DFT results

| compound | space group | system | method | remark | highest Γ-point phonon frequency [cm⁻¹] | experiment |
|---|---|---|---|---|---|---|
| rock-salt LaSb | Fm-3m | +2% biaxial strain in the (001) plane, other dimensions held | PET-OMat-S (machine-learned potential) | without LO-TO splitting | 112 | - |
| rhombohedral B₂NP | R3m | ε_biax = +2% in the (0001) plane | r2SCAN | without LO-TO splitting | 975 | - |
| hexagonal NaTlO | P6₃mc | ε_biax = -0.5% in the (0001) plane | PET-OMat-S (machine-learned potential) | without LO-TO splitting | 402 | - |
| tetragonal Pt₂CuAl₆ | I4/mmm | +1.5% biaxial strain parallel to (001), zero out-of-plane strain | MACE-MPA-0 (machine-learned potential) | without LO-TO splitting | 277 | - |
| Ga2AlAs3 | Imm2 | +1% biaxial strain in the (001) plane | GFN1-xTB (tight binding) | without LO-TO splitting | 318 | - |
| orthorhombic ordered Ge₀.₂₅Si₀.₇₅O₂ | Cmmm | ε_biax = +1% in the (001) plane | PBEsol | without LO-TO splitting | 880 | - |
| hexagonal ordered Hf₀.₅Ti₀.₅B₂ | P6/mmm | uniaxially strained by +3.6% along [0001], zero transverse strain | PBEsol | without LO-TO splitting | 865 | - |
| B2 nickel monoaluminide | - | ε_biax = +0.8% in the (110) plane | PET-MAD-S 1.6 (machine-learned potential) | without LO-TO splitting | 305 | - |
| tetragonal ordered W₀.₅Mo₀.₅O₃ | P4mm | uniaxially strained by -0.8% along [100] | PBE | without LO-TO splitting | 993 | - |
| hexagonal Mg₂Pt | P6₂22 | - | SevenNet-l3i5 (machine-learned potential) | without LO-TO splitting | 261 | - |
| orthorhombic ordered GaP₀.₂₅As₀.₅Sb₀.₂₅ | Pmm2 | - | PBE | without LO-TO splitting | 334 | - |
| tetragonal ordered Si₀.₅Ge₀.₅ | I4̄m2 | - | r2SCAN | without LO-TO splitting | 479 | Si0.5Ge0.5 (diamond-type random alloy, Fd-3m): highest zone-centre phonon 490 cm⁻¹ (film, 300 K, Raman scattering) |
| orthorhombic WFeCo₂P₂ | Pmc2₁ | - | MACE-MPA-0 (machine-learned potential) | without LO-TO splitting | 421 | - |
| tetragonal IrNi₃Si₈ | P4/mmm | - | MACE-MPA-0 (machine-learned potential) | without LO-TO splitting | 338 | - |
| trigonal ordered AlP₀.₅As₀.₅ | P3m1 | - | PBEsol | without LO-TO splitting | 435 | - |
| trigonal ordered Sc₁.₅Al₀.₅YN₃ | P3m1 | - | PET-MAD-S 1.6 (machine-learned potential) | without LO-TO splitting | 780 | - |
| ZnTiTeO6 | Cm | - | MACE-MPA-0 (machine-learned potential) | without LO-TO splitting | 834 | - |
| orthorhombic La₂AgPbSi₂ | Imm2 | - | MACE-MPA-0 (machine-learned potential) | without LO-TO splitting | 300 | - |
| 1T-SnSe2 | P-3m1 | - | optB88-vdW | without LO-TO splitting | 223 | - |
| monoclinic ordered Y₃In₀.₅Ga₀.₅N₄ | C2/m | - | PET-OMAD-S (machine-learned potential) | without LO-TO splitting | 582 | - |
| wurtzite mercury telluride | P6₃mc | - | PBE | without LO-TO splitting | 124 | HgTe (zinc blende, F-43m): highest zone-centre phonon 116 cm⁻¹ (film, 1.5 K, resonant Raman scattering) |
| wurtzite aluminum phosphide | - | ε_biax = -1.2% in the (112̄0) plane | WC | without LO-TO splitting | 446 | - |
| GaAlNP | P3m1 | - | PBEsol | without LO-TO splitting | 663 | - |
| tetragonal Ca₂TiVO₆ | P4/mmm | - | PET-OMat-S (machine-learned potential) | without LO-TO splitting | 725 | - |
| Pb2HfZrO6 | R3m | - | PBE | without LO-TO splitting | 777 | - |
| orthorhombic MoNbSe₄ | Cmmm | - | SevenNet-l3i5 (machine-learned potential) | without LO-TO splitting | 260 | - |
| hexagonal diamond silicon | - | - | Tersoff (force field) | without LO-TO splitting | 536 | highest zone-centre phonon 516 cm⁻¹ (4-layer polytype, powder, Raman at room temperature) |
| tetragonal ordered AlP₀.₅Sb₀.₅ | P4̄m2 | uniaxially strained by -2.4% along [100] | PBE | without LO-TO splitting | 387 | - |
| B4 magnesium oxide | - | +3% biaxial strain parallel to (112̄0), zero out-of-plane strain | rigid-ion Morse (force field) | without LO-TO splitting | 579 | unstrained MgO (rocksalt, Fm-3m): highest zone-centre phonon 396.5 cm⁻¹ (single crystal, 295 K, infrared reflectance) |
| rhombohedral Sb₂STe₂ | R3m | ε_biax = +1% in the (0001) plane | PET-MAD-S 1.6+D3(BJ) (machine-learned potential) | without LO-TO splitting | 231 | - |
| MgAg2 | Cmcm | at 8 GPa | MACE-MPA-0 (machine-learned potential) | without LO-TO splitting | 272 | - |
| hexagonal lithium bromide | P6₃mc | constrained to the LiCl lattice | PET-MAD-S 1.6 (machine-learned potential) | without LO-TO splitting | 430 | LiBr (Fm-3m): highest zone-centre phonon 170 cm⁻¹ (film, far-infrared transmission) |